akimotoite (MgSiO3) by SevenNet-0 (machine-learned potential) -> average volume per atom 9.1 Å^3/atom; vs experiment: volume = 8.75 Å³/atom (diffraction)
Ga3Al2P4As in R3m by DFT-PBE -> lattice parameter a 3.926 Å, lattice constant c 48.09 Å, density 3.584 g/cm^3, ⟨dNN⟩ 2.393 Å, shortest interatomic distance 2.384 Å
rock-salt YN in Fm-3m, (001) surface, 7.4 Å film by HSE06@PBE -> theoretical bandgap energy 1.48 eV; vs experiment: bulk YN (Fm-3m): band gap = 1.5 eV
ordered AlTe0.5Se0.5, nanosheet by DFT (LDA) -> ionization potential 5.74 eV
alpha-quartz SiO2(0001), 10.9 Å slab by HSE06@PBE -> theoretical minimum vertical band gap 5.722 eV; vs experiment: bulk SiO2 (P42/mnm): optical gap = 8.75 eV (single crystal, 290 K, optical absorption threshold)
WC-type VN(11-20) in P-6m2, 8.1 Å slab by DFT-PBEsol -> ⟨dNN⟩ 1.976 Å, extent of the slab's atomic coordinates along the surface normal 6.573 Å, shortest interatomic distance 1.886 Å
zeta-Nb4C3(11-20), 7.8 Å slab by DFT (r2SCAN) -> mean density of states in a window of roughly ±0.2 eV centred on EF 0.525 states/eV per atom
Te(111) in Pm-3m, 3.6 Å slab by DFT-PBEsol -> theoretical bandgap energy 0.00 eV; vs experiment: bulk Te (P3221): band gap = 0.33 eV